Calculated properties

At the HISS level, rhombohedral Cd₃ZnS₂Se₂ in R3m shows a volume of 25 Å³/atom. According to GGA-PBEsol, rhombohedral Y₂In₂GaN₅ (yttrium indium gallium nitride) in R3̄m (-0.75% biaxial strain in the (10-10) plane) has a volume of 12 Å³/atom. At the r²SCAN level, Lu2YBiO6 in R3 shows a volume of 14 Å³/atom. According to PET-MAD-S 1.6 (machine-learned potential), trigonal InGa₄AlN₆ (indium gallium aluminum nitride) in P3m1 has a volume of 12 Å³/atom. According to EAM (force field), tetragonal Ta₃ZrW₂ intermetallic in P4/mmm (+3% uniaxial strain along [001]) has a volume of 18 Å³/atom. At the HSE level, GaAl3N3P in Amm2 (at 1.5 GPa) shows a volume of 13 Å³/atom. According to mBEEF, β1-Cu3Al in Fm-3m (+2% uniaxial strain along [001]) has a volume of 12 Å³/atom. According to HSE, rhombohedral In₃Sn₂GeSb₃ in R3 has a volume of 28 Å³/atom. At the GGA-PBEsol level, B1 SrO shows a volume of 17 Å³/atom. Experiment gives it a volume of 17.18 Å³/atom (diffraction). At the GGA-PBEsol level, CsCl-type CoSi in Pm3̄m (+0.5% uniaxial strain along [001]) shows a volume of 10 Å³/atom. According to GGA-PBEsol, monoclinic Mg₂PdPtH₈ (magnesium palladium platinum hydride) in C2/m has a volume of 9 Å³/atom. At the GGA-PBEsol level, rhombohedral AgTaCl₆ (silver tantalum chloride) in R3̄ (at 1 GPa) shows a volume of 23 Å³/atom.